First-principles data

crystal, space group, system, expt., theory, remark, result
Y4Zn3Al, R-3m, -, -, PBEsol, -, DOS within ~0.2 eV of E_F 0.912 states/eV per atom
Ti4RuAg, P4/mmm, -, -, PBEsol, -, formation energy from the elements -0.29 eV per atom
(100)-oriented Y2Al3Si2 surface, C2/m, 9.9 Å thick, -, PBEsol, -, WF 3.71 eV
NiGa5, I4/mcm, "point defect Au_Ni, substitution level 1/4", -, HISS, doubtful, DOS within ~0.4 eV of E_F 0.170 states/eV per atom
Ru7Ni3, P-6m2, -, -, MS-PBEl, -, DOS within ~0.4 eV of E_F 1.040 states/eV per atom; electron spin polarization in an energy window around E_F -19.93 %; largest atomic spin magnetic moment 0.716 Bohr magnetons
CsKSiF6, F-43m, -, -, LDA, -, atomic volume 16.1 Å³ per atom
TaVGe, Pnma, "(010) surface, 5.1 Å film", -, PBEsol+DMFT, -, calculated energy gap 0.00 eV
KNaZnSe2, C2/c, -, -, HSE06, -, formation energy from the elements -1.10 eV per atom
Mg3Ag2Ga9, C2/m, -, -, r2SCAN, -, min. internuclear distance 2.495 Å
Hf7TiC8, P4/mmm, "point defect P_C (site 1 of 4), substitution level 1/16", -, v2-sregTM, -, DOS within ~0.4 eV of E_F 0.152 states/eV per atom
AsP, P2/m, "sheet, 3L", -, PBEsol+D3(BJ), -, DOS within ~0.2 eV of E_F 0.190 states/eV per atom
K4ZnBi2, C2221, -, -, HSE06, -, calculated maximum gap around the Fermi energy 0.913 eV; calculated energy gap between occupied and unoccupied states 0.913 eV
AlB2N3, Pm, "point defect Sb_N (site 4 of 6), substitution level 1/36", -, PBEsol, doubtful: the cell isn't fully relaxed, ΔE_sub 9.51 eV
AgGaP2Se6, C2, -, -, mTASK, -, strong optical absorption onset E_onset at 10 μm⁻¹ 3.065 eV; 589 nm reflectivity 24.18 %; n(589 nm) 2.922; optical extinction coefficient at a wavelength of 589 nm 0.177; n(193 nm) 2.487; optical extinction coefficient at a wavelength of 193 nm 1.352
SnGe4Si, Pm, "neutral Si-on-Sn antisite (next to 4 Ge), 24-atom cell", -, r2SCAN, -, DOS within ~0.4 eV of E_F 0.039 states/eV per atom
(010)-oriented CsRbO2Cl surface, Cm, 7.3 Å thick, -, PBEsol, "doubtful: the cells may differ in a second way, such as a distortion that only some of them made, so their differences needn't come from the stated change", surface energy σ 0.16 J m-2
CuAsSe2, Pnma, -, -, HSE06+D3(BJ), -, calculated energy gap 0.96 eV
ZnTiN2, Pna21, "V substituting for Ti, 1 in 8", -, HSE06, doubtful, calculated maximum gap around the Fermi energy 2.018 eV
Ag2CdSiSe2Te2, C2, -, -, PET-OMAD-S (machine-learned potential), -, bulk modulus 47 GPa
Sc2Ta3C4, C2/m, "point defect V_Ta^{×} (5-fold site), 27 atoms/cell", -, AM05, -, DOS within ~0.4 eV of E_F 0.329 states/eV per atom
(101)-oriented Ba2La4As3N2 surface, I4/mmm, 9.5 Å thick, -, HSE06, -, DOS within ~0.2 eV of E_F 0.454 states/eV per atom
Ga6Al2AsSb7, P3m1, "point defect As_Al^{×} (site 1 of 2), supercell size: 48 atoms, reference: pure elements", -, r2SCAN, -, formation energy E_f 1.71 eV
MgV2O5, Cmcm, -, "a = 3.692 Å (X-ray diffraction, on the paper's own axes)", r2SCAN, -, unit-cell parameter a 3.666 Å; unit-cell edge length b 10.01 Å; unit cell dimension c 10.99 Å
(110)-oriented Sc2RuPd surface, P4/mmm, 4.6 Å thick, -, HSE06, -, DOS within ~0.2 eV of E_F 0.410 states/eV per atom